At the r²SCAN level, rhombohedral Pt4Cu3 [R3] (-1.5% strain applied along the [1-100] axis) shows a volume of 14 Å³/atom.
At the HSE06 level, hexagonal Co3Ge [P6_3/mmc] (remark: doubtful) shows a volume of 12 Å³/atom.
At the HSE06 level, rhombohedral Sc2CrCo3 [R-3m] shows a volume of 13 Å³/atom.
According to LDA, rhombohedral Pt2Sn5 [R-3m] has a volume of 23 Å³/atom.
According to PET-OMAD-S (machine-learned potential), LiCuAlGaSe4 [Aem2] has a volume of 22 Å³/atom.
In the lab, KNbO3 (Amm2) at ambient pressure shows a volume of 12.94 Å³/atom (diffraction). At the PBEsol level, orthorhombic perovskite KNbO3 (external pressure of 2.5 GPa) shows a volume of 13 Å³/atom.
At the PBEsol level, orthorhombic PbSnS3 [Cmcm] shows a volume of 23 Å³/atom.
At the SevenNet-l3i5 (machine-learned potential) level, monoclinic ZnCdS4 [P2_1/c] shows a volume of 20 Å³/atom.
According to EAM (force field), rhombohedral CoPd2Ni4 [R3m] has a volume of 12 Å³/atom.
In the lab, unstrained CaAg2Ge2 (I4/mmm) shows a volume of 20.49 Å³/atom (diffraction). At the TM level, tetragonal CaAg2Ge2 [I4/mmm] (under biaxial strain of +4.5% in the (001) plane) shows a volume of 21 Å³/atom.
At the OFR2 level, HfV [Pm-3m] (spins parallel) (remark: doubtful) shows a volume of 18 Å³/atom.
At the PBEsol level, orthorhombic IrCo3Ni [Imm2] (under biaxial strain of -2% in the (010) plane) shows a volume of 11 Å³/atom.
At the PET-OMAD-S (machine-learned potential) level, orthorhombic CaMg2S3 [Immm] shows a volume of 19 Å³/atom.
According to r2SCAN+D3(BJ), orthorhombic SnGeSeTe3 [Cmc2_1] has a volume of 30 Å³/atom.
According to PBEsol, orthorhombic Ta4CoCu3Al4 [Amm2] (external pressure of 10 GPa) has a volume of 13 Å³/atom.
According to HSEsol, tetragonal Ba2YAgO4 [P4/mmm] has a volume of 20 Å³/atom.
According to r²SCAN, tetragonal Ca4Zr3O10 [I4/mmm] (external pressure of 4 GPa) has a volume of 14 Å³/atom.
According to PBEsol, Cu4IrNiAl6 [P4mm] has a volume of 13 Å³/atom.
At the PET-OMat-S (machine-learned potential) level, rhombohedral BaSrRhGe [R3m] (under biaxial strain of -2% in the (0001) plane) shows a volume of 35 Å³/atom.
At the OFR2 level, tetragonal Zr2TiGe2 [P4/mbm] shows a volume of 18 Å³/atom.
According to MACE-MPA-0 (machine-learned potential), orthorhombic La2Ni2Au [Cmmm] has a volume of 22 Å³/atom.
Measurements on MnRh (Pm-3m) find a volume of 14.10 Å³/atom (diffraction). According to MS-B86bl, MnRh [Pmma] (remark: not the ground state; doubtful) has a volume of 12 Å³/atom.
At the LDA level, MgScZr [I4mm] shows a volume of 22 Å³/atom.
At the PET-OMAD-S (machine-learned potential) level, trigonal TiVCSi [P-3m1] (-1.6% strain applied along the [0001] axis) shows a volume of 12 Å³/atom.